Calculated properties

compound & space group & case & functional & remark & result & observed \\
\hline
Zn$_{2}$TiSnO$_{6}$ & R3, No. 146 & - & DFT (PBEsol) & doubtful & orientationally averaged effective hole mass (harmonic average) 1.286 m₀ & - \\
K$_{2}$SnCl$_{6}$ & Fm-3m, No. 225 & +1.2% uniaxial strain parallel to [110] & PET-MAD-S 1.6 (machine-learned potential) & - & strain-induced change in total energy 0.281 meV atom⁻¹; applied uniaxial stress (σ > 0 for tension) 0.261 GPa & - \\
In2GaAlP4 & P3m1 & P3m1 order with 20% unlike pairs & DFT (PBE) & - & a-axis lattice constant 4.039 Å; lattice parameter c 13.33 Å; ρ$_{calc}$ 3.969 g/cc; nearest-neighbor distance averaged over all atoms 2.448 Å & - \\
Zn$_{3}$GeO$_{4}$ & Cm, No. 8 & at 4 GPa & DFT (PBEsol) & doubtful & a-axis lattice constant 5.500 Å; nearest-neighbor distance averaged over all atoms 1.929 Å; shortest O–neighbor distance in the first coordination shell 1.886 Å; first-shell O bond distance (max.) 2.139 Å & - \\
Na$_{2}$WO$_{4}$ & Fd-3m, No. 227 & - & DFT (PBE) & - & atomic volume 14 A^3/atom & volume 13.59 Å³/atom (298 K, diffraction) \\
CaMnAsBi & I4/mmm, No. 139 & - & PET-OMat-S (machine-learned potential) & - & atomic volume 25 A^3/atom & - \\
HfZrTi$_{2}$O$_{8}$ & Cm, No. 8 & -3% uniaxial strain parallel to [010] & HSE06 hybrid DFT & - & calculated lowest direct bandgap 5.164 eV & - \\
Nb3MoO8 & Cmmm & -3% biaxial strain in the (100) plane & WC & - & net magnetization 0.2 Bohr magnetons per atom & - \\
HfSi$_{2}$C$_{3}$ & P3m1, No. 156 & - & DFT (PBEsol) & - & ρ$_{calc}$ 6.175 g/cc; nearest-neighbor distance averaged over all atoms 1.936 Å; a-axis lattice constant 3.217 Å; lattice parameter c 8.123 Å; mean bond length between the Hf site and its 4 nearest neighbours 2.115 Å & - \\
Sc$_{5}$AlN$_{6}$ & C2/m, No. 12 & (001) biaxial strain, ε = +2% & DFT (PBEsol) & doubtful: the gap is so narrow that the bands may be crossed or inverted & calculated lowest direct bandgap 0.328 eV & - \\
ordered Sc$_{0.75}$Al$_{0.25}$N & R-3m, No. 166 & (10-10) biaxial strain, ε = -0.75% & PET-MAD-S 1.6+D3(BJ) (machine-learned potential) & - & strain-induced change in total energy 1.897 meV atom⁻¹; average in-plane stress (tensile positive) -3.955 GPa & - \\
Zn$_{2}$SnGeO$_{6}$ & R3, No. 146 & +2% uniaxial strain parallel to [0001] & DFT-LDA & - & average electron effective mass 0.22 m₀ & - \\
NiAs-type CoS & P6$_{3}$/mmc, No. 194 & - & rSCAN & doubtful: it includes the strain energy of another functional's geometry & E$_{f}$ -0.3 eV atom⁻¹ & formation enthalpy -80.8 kJ/mol (298 K) \\
Ba$_{2}$LaSbO$_{6}$ & R-3, No. 148 & - & DFT-LDA & - & atomic volume 16 A^3/atom & - \\
Au$_{2}$In$_{2}$SeS$_{3}$ & C2, No. 5 & - & DFT (PBEsol) & - & lowest Γ-point phonon frequency excluding acoustic modes (imaginary reported as negative) 43.20 cm-1 & - \\
HfTi3NbN5 & R3m & +0.5% biaxial strain in the (0001) plane & DFT (PBE) & - & a-axis lattice constant 3.089 Å; lattice parameter c 37.52 Å; ρ$_{calc}$ 7.790 g/cc; nearest-neighbor distance averaged over all atoms 2.162 Å; shortest Hf–neighbor distance in the first coordination shell 2.216 Å; first-shell Hf bond distance (max.) 2.222 Å & - \\